Simulation summary

Crystal; Symmetry; Case; Method; Remark; Result; expt.
Fe₂Co₃Ni₃; P4̄m2; +1.5% biaxial strain in the (001) plane; MACE-MPA-0 (machine-learned potential); -; volume 11.4 Å³ per atom; -
CuAuAg6In4; Cm; -; DFT-PBEsol; -; formation energy -0.06 eV per atom; -
Cs₂PdC₂; P3̄m1; -; PET-OMAD-S (machine-learned potential); -; bulk modulus 32 GPa; -
In₃PAsSb; P3m1; -; DFT-PBEsol; -; volume 29.3 Å³ per atom; -
FeCoPdNi; Pmmm; -; DFT-PBE; -; net magnetic moment 1.40 μB per atom; FeCoPdNi (alloy, Fm-3m): saturation moment per atom 1.453 μB (50 K, isothermal magnetization)
Al₇P₂As₅; R3m; -; DFT-PBE; -; "lowest optical phonon at the zone centre (negative if imaginary) 42.25 cm⁻¹; mean electronic relative permittivity 9.103; long-wavelength refractive index (mean over directions) 3.017"; -
CdTe; -; -2% biaxial strain in the (001) plane; Stillinger-Weber (force field); -; volume 33.3 Å³ per atom; unstrained CdTe (F-43m): volume 34.01 Å³/atom (diffraction)
HgZn; P6̄m2; -; DFT-PBE; -; volume 20.9 Å³ per atom; -
NaLiTe; P4/nmm; -; DFT-r2SCAN; -; "hole mass (harmonic mean over directions) 0.529 m_e; shear modulus (Hill average) 15.87 GPa; Young's modulus (Hill average) 39.26 GPa; elastic constant C11 54.10 GPa; elastic constant C12 5.31 GPa"; -
cubic Laves phase TiCo₂; -; -; DFT (LDA); -; density of states at the Fermi level 1.428 states/eV per atom; -
LiGaS₂; R3̄m; -; SCAN; -; calculated smallest direct gap 1.963 eV; LiGaS2 (orthorhombic Pna21): band gap 4.15 eV (single crystal, optical absorption)
WTeO6; P4mm; -; revPBE; -; mean electron effective mass 0.30 electron masses; -
In₂TeSe; Cm; -1.6% uniaxial strain along [100]; DFT-PBEsol; -; calculated band gap 0.22 eV; -
Zn₂Sn₃O₈; P6₃mc; -3% biaxial strain in the (0001) plane; SevenNet-0 (machine-learned potential); -; "energy relative to the unstrained cell 20.77 meV/atom; mean in-plane stress, positive in tension -8.897 GPa"; -
SrCaTi₂O₆; P4/mmm; -; DFT-PBEsol; -; formation energy -3.25 eV per atom; -
AgCu₂Al; R3̄m; at 4 GPa; DFT-PBE; -; density of states within about 0.2 eV of the Fermi level 0.274 states/eV per atom; -
TaTiNb₂Cu₄; P4mm; at 8 GPa; LDA (VWN); -; density of states within about 0.2 eV of the Fermi level 0.765 states/eV per atom; -
BeCdNCl; P3m1; at 20 GPa; DFT-PBEsol; -; volume 13.6 Å³ per atom; -
InGaO3; R3c; -; PBE0@PBE; -; calculated smallest direct gap 4.054 eV; InGaO3 (β-Ga2O3 type, C2/m): band gap 3.3 eV (approximate)
Li₂AuSn; F4̄3m; at 6 GPa; optB88-vdW; -; volume 16.3 Å³ per atom; Li2AuSn (F-43m) at ambient pressure: volume 16.68 Å³/atom (diffraction)
TiO₂; P6₂22; -; DFT-PBEsol; -; static dielectric constant 8.1; TiO2 (rutile, P42/mnm): static permittivity 100 (ceramic)
SiSn; R3m; +3.6% shear strain between [1-100] and [11-20]; PET-OMat-S (machine-learned potential); -; "energy relative to the unstrained cell 3.519 meV/atom; shear stress 1.142 GPa"; -
Sn5Ge3O8; Imm2; +2.25% biaxial strain in the (001) plane; r2SCAN+rVV10; -; mean electron effective mass 0.27 electron masses; -
VWO₅; Pnma; -; DFT-r2SCAN; -; largest spin moment on one atom 0.700 μB; -
Ga₆P₅As; P3m1; +2.25% shear strain between [0001] and [1-100]; PBE0@PBE; -; calculated smallest direct gap 2.497 eV; -
Ga₃AsSb₂; I4̄m2; -; PET-OMAD-S (machine-learned potential); -; bulk modulus 53 GPa; -
WMo₃Se₃Te₅; Pm; +3% biaxial strain in the (001) plane, other dimensions held; DFT (LDA); -; calculated band gap 0.00 eV; -
AgCuAl₂; Pmm2; -; PET-MAD-S 1.6 (machine-learned potential); -; bulk modulus 99 GPa; -
Mg₃Ag₂Te₄; P4̄3m; -; DFT-PBEsol; -; "lowest optical phonon at the zone centre (negative if imaginary) 21.88 cm⁻¹; birefringence (extraordinary less ordinary index) 0.000"; -
MgGeO₃; R3m; -; DFT (LDA); doubtful; density of states within about 0.2 eV of the Fermi level 0.055 states/eV per atom; -
Cr4AlSnC2; P-6m2; -; revTPSS; -; net magnetic moment 0.14 μB per atom; -
RuCo2Pd; P4/mmm; -; PET-OMat-S (machine-learned potential); -; volume 13.1 Å³ per atom; -